Simulation summary

rock-salt ZrN (Fm-3m), at 4 GPa by CHGNet 0.3.0 (machine-learned potential) -> V/N 12.0 Å^3/atom [lab value: ZrN (Fm-3m) at ambient pressure: volume = 11.99 Å³/atom (diffraction)]